Simulation summary

Formula & Symmetry & Case & Method & Remark & Result & experiment \\
\hline
Ba2ScGaO4F2 & I4/mmm & - & DFT (PBEsol) & doubtful & reciprocal of the direction-averaged inverse hole effective mass 1.034 m_0 & - \\
TaNb$_{3}$Se$_{8}$ & No. 10 & neutral missing Se atom (V$_{Se}$) (site 2 of 4), calculated in a cell of 24 atoms & GFN1-xTB (tight binding) & - & electronic density of states near the Fermi level (within about 0.4 eV) 1.300 states/eV per atom & - \\
PtPdSe$_{2}$S$_{2}$ & No. 2 & neutral Se antisite on the Pt site (Se$_{Pt}$) (site 2 of 2), calculated in a cell of 24 atoms & rev-vdW-DF2 & - & average outward movement of the atoms coordinating the defect site 0.198 Å; maximum change in position of a host atom 0.254 Å & - \\
GeSiP$_{2}$ & No. 8 & - & PBE+D3(BJ) & - & volume 19.5 Å^3/atom & - \\
MoSeTe & No. 156 & free-standing 2D crystal, 2 layers thick & SCAN & doubtful & IP 5.69 eV & - \\
Sr$_{2}$HfSnO$_{6}$ & No. 87 & (100) surface plane, thickness t = 5.8 Å & DFT (PBE) & - & electron affinity (EA) 2.51 eV & - \\
stishovite (silica) & - & (001) surface plane, thickness t = 4.0 Å & HSE06@PBE & - & IP 8.41 eV & SiO2 (amorphous): ionisation energy 9.4 eV \\
AgGaSeS & No. 24 & - & rSCAN & - & theoretical band-gap energy 1.16 eV & AgGaSeS (alloy, I-42d): band gap 2.33 eV (nanostructure, UV-vis absorption edge extrapolation) \\